Simulation summary

| compound | functional | volume per atom [Å³ per atom] | experiment |
|---|---|---|---|
| rock-salt sodium bromide | DFT (PBE) | 27.7 | volume = 26.65 Å³/atom (305 K, diffraction) |